[HSE06@PBE] c-boron nitride, -2% biaxial strain in the (001) plane: computed smallest direct gap = 10.60 eV; vs expt.: BN (hexagonal layered, P63/mmc): smallest direct gap 6.36 eV (film, 300 K, photocurrent excitation spectroscopy)
[PBE0@PBE] MgZnO2 [R-3m], +1.5% biaxial strain in the (11-20) plane: computed smallest direct gap = 5.302 eV; vs expt.: MgZnO2 (alloy, P63mc): band gap 4.5 eV (film)
[MS2] CsO3Cl [R3m], on the lattice of RbO3Cl: computed smallest direct gap = 5.593 eV
[GW (G0W0 from PBEsol)] InScN2 [P3m1]: computed smallest direct gap = 2.246 eV